First-principles data

We ran DFT-PBEsol on CaWMnP2 (I-4m2) (uniaxial [100] strain of -1%) and found that its net magnetic moment is 0.45 μB per atom.
We ran PBEsol+SOC on CeFe3B2 (P6/mmm) and found that its net magnetic moment is 0.09 μB per atom.
When D022 VPt3 ((100) in-plane biaxial strain of +1.5%) is calculated with DFT (LDA), the net magnetic moment is 0.13 μB per atom. Experiment gives unstrained VPt3 (I4/mmm) a saturation moment per atom of 0.025 μB (4.2 K, high-field magnetization to 150 kOe).
We ran DFT (LDA) on MnMoIr6 (P-6m2) (spin-parallel state) and found that its net magnetic moment is 0.26 μB per atom.
When La2MnPt3As4 (P-4m2) (spins alternating (001) planes) is calculated with DFT-PBEsol, the net magnetic moment is 0.00 μB per atom.
We ran SCAN+rVV10 on Cu3P2O8 (P-1) (remark: not the ground state) and found that its net magnetic moment is 0.23 μB per atom.
When V3Si2C2N3 (R3m) is calculated with DFT (LDA), the net magnetic moment is 0.05 μB per atom.
When LaFeSe3 (Pnma) (alternating spin-up and spin-down (110) planes) is calculated with DFT-PBEsol, the net magnetic moment is 0.00 μB per atom.
We ran DFT-PBEsol on V6Pt7 (R-3m) and found that its net magnetic moment is 0.27 μB per atom.
We ran DFT-HSE06 on HfVO4 (C2/m) ((001) in-plane biaxial strain of +2.4%) and found that its net magnetic moment is 0.17 μB per atom.
We ran DFT-PBEsol on Fe5Ge (P-3m1) (ferromagnetically ordered) and found that its net magnetic moment is 1.65 μB per atom.
We ran TPSS on TiVO4 (I-4m2) (keeping the TiNbO4 lattice) and found that its net magnetic moment is 0.17 μB per atom.
When Rb2MgMnF6 (P4/mmm) ((001) in-plane biaxial strain of +0.5%) is calculated with LDA+U (remark: not the ground state), the net magnetic moment is 0.50 μB per atom.
When MnHgBr2 (C2/m) (keeping the MnHgCl2 lattice) is calculated with DFT-r2SCAN, the net magnetic moment is 0.00 μB per atom.
We ran r2SCAN+SOC on CrSnO2 (P6_3/mmc) (AFM ↑↓↑↓) and found that its net magnetic moment is 0.00 μB per atom.
When Ni5Pd (P4/mmm) (spins ferromagnetic) is calculated with DFT-r2SCAN, the net magnetic moment is 0.66 μB per atom.
When LaPdMnGe2 (I-4m2) (spin-parallel state) is calculated with DFT-r2SCAN, the net magnetic moment is 0.82 μB per atom.
We ran DFT-r2SCAN on Pb2Mn2STe3 (C2/m) (keeping the Pb2Cd2STe3 lattice) and found that its net magnetic moment is 1.25 μB per atom.
We ran DFT-HSE06 on H4MnNBr3 (P6_3) (keeping the H4FeNBr3 lattice) and found that its net magnetic moment is 0.56 μB per atom.
When TaMn4PtC2 (Immm) is calculated with optB88-vdW, the net magnetic moment is 0.18 μB per atom.
We ran DFT-r2SCAN on Co5RhPt2 (P3m1) and found that its net magnetic moment is 1.36 μB per atom.
We ran SCAN on Co2NiAl (Fm-3m) (ε = +1.6% along [111], all other strain components zero) and found that its net magnetic moment is 0.75 μB per atom.
We ran rev-vdW-DF2 on W3VS8 (P-6m2) and found that its net magnetic moment is 0.06 μB per atom.
When MoNi4 (R-3m) (on the lattice of MoPd4) is calculated with DFT-PBEsol, the net magnetic moment is 0.43 μB per atom.
When MgAgAs-type ErPdSb is calculated with DFT-HSE06, the net magnetic moment is 1.00 μB per atom.
We ran SCAN on NaVS2 (R3m) (remark: not the ground state) and found that its net magnetic moment is 0.50 μB per atom.
We ran DFT-PBEsol on Sr2CoO3Cl (P4/nmm) (ferromagnetically ordered) and found that its net magnetic moment is 0.35 μB per atom.
When HfTaV2O6 (R3) (keeping the TiTaV2O6 lattice) is calculated with BEEF-vdW, the net magnetic moment is 0.50 μB per atom.
When OsS2I12 (C2/m) is calculated with DFT-HSE06, the net magnetic moment is 0.13 μB per atom.
We ran N12 on Fe2PdNi5 (Pbam) ((001) in-plane biaxial strain of -0.5%) and found that its net magnetic moment is 1.11 μB per atom.
We ran DFT-r2SCAN on Lu5FeAg4 (P4/mmm) and found that its net magnetic moment is 0.13 μB per atom.
When BaYFeNiO5 (P4mm) is calculated with DFT-HSE06 (remark: doubtful), the net magnetic moment is 0.33 μB per atom.